Simulation summary

DFT-PBE gives the scandium gallium nitride Sc3GaN [Pm-3m, cubic] a calculated band gap of 0.00 eV. DFT-HSE06 gives Mg1 S4 Se1 Zn4 [R3m, rhombohedral] a calculated band gap of 2.86 eV. GW (G0W0 from PBE) gives HfSiO4 (hafnium orthosilicate) [Cmmm, orthorhombic] a calculated band gap of 3.67 eV. In the lab, HfSiO4 (amorphous) shows a band gap of 6.0 eV. PBE0@PBE gives Nb1 O10 Sb2 Ta1 [Pm, monoclinic] a calculated band gap of 3.82 eV. PBE0 predicts that ThOSe (thorium oxyselenide) [P4/nmm, tetragonal] has a calculated band gap of 2.15 eV. Experimentally, it has a band gap of 1.65 eV (single crystal, single-crystal optical absorption). PBE0@PBE predicts that a sheet of WSSe has a calculated band gap of 3.04 eV. DFT (LDA) predicts that ordered Ge0.875Sn0.125 [P3m1, trigonal] ((0001)-plane biaxial strain: +3%) has a calculated band gap of 0.00 eV. Experimentally, Ge0.875Sn0.125 (alloy, Fd-3m) has a band gap of 0.46 eV (film, 295 K, photoluminescence peak). DFT-PBE gives B3 C5 Rb1 [Amm2, orthorhombic] a calculated band gap of 0.00 eV. DFT-PBE predicts that ordered In0.5Ga1.5O3 [Cm, monoclinic] (ε_[010] = +0.75%, uniaxial) has a calculated band gap of 1.61 eV. As measured, In0.5Ga1.5O3 (alloy) has a band gap of 4.55 eV (film). PBEsol0 gives antiperovskite Ca3PbO (ε_[110] = +2%, uniaxial) a calculated band gap of 0.39 eV. PBE0@PBE predicts that the lead tin oxide PbSnO2 [Pma2, orthorhombic] ((001) in-plane biaxial strain of +2%, no out-of-plane cell relaxation) (remark: doubtful: the k-points may have missed a band edge, or a crossing of bands) has a calculated band gap of 3.13 eV. DFT-PBEsol gives ordered In0.5Ga0.5N [R3m, rhombohedral] (remark: doubtful: the gap is so narrow that the bands may be crossed or inverted) a calculated band gap of 0.14 eV. Experiment gives In0.5Ga0.5N (alloy, wurtzite, P63mc) a band gap of 1.75 eV (film, 295 K, optical absorption). DFT (LDA) predicts that Ru4Pt2NiAl7 intermetallic [P4mm, tetragonal] (at a pressure of 6 GPa) has a calculated band gap of 0.00 eV. PBE0 gives ordered Ge0.25Si0.75 [P3m1, trigonal] a calculated band gap of 1.66 eV. DFT-PBE gives Ge3Sb4 [P63/m] a calculated band gap of 0.00 eV. DFT-HSE06 predicts that the hafnium tin oxide HfSnO4 [Cmmm, orthorhombic] ((001) in-plane biaxial strain of +1%, no out-of-plane cell relaxation) has a calculated band gap of 3.94 eV. HSE06@PBE predicts that Ge1 S3 Se1 Sn1 [P1, triclinic] ((001)-plane biaxial strain: -1.5%) has a calculated band gap of 2.85 eV. DFT-PBEsol gives SmLaSb2Te2 [P4mm] (+1.5% biaxial strain in the (100) plane) a calculated band gap of 0.00 eV. DFT-HSE06 predicts that Ga3 In1 Se3 Te1 [P3m1, trigonal] ((0001)-plane biaxial strain: +3%) (remark: doubtful: the gap is so narrow that the bands may be crossed or inverted) has a calculated band gap of 0.14 eV. HSE06@PBE predicts that defect chalcopyrite cadmium gallium selenide has a calculated band gap of 2.26 eV. As measured, it has a band gap of 2.43 eV (single crystal, photoelectric measurements). HSE06@PBE predicts that SiGe3O8 [C2] (-2.4% biaxial strain in the (010) plane) has a calculated band gap of 5.50 eV. revTPSS predicts that ordered WS0.75Se1.25 [P3m1, trigonal] ((0001)-plane biaxial strain: +1%) has a calculated band gap of 0.50 eV. DFT (LDA) gives the tantalum tungsten nitride TaW2N3 [C2/m, monoclinic] (at a pressure of 7.5 GPa) a calculated band gap of 0.00 eV. B3LYP predicts that layered perovskite KLaTiO4 (at a pressure of 2.5 GPa) has a calculated band gap of 4.40 eV. In experiments on KLaTiO4 (P4/nmm) at ambient pressure, the band gap is 4.09 eV (powder).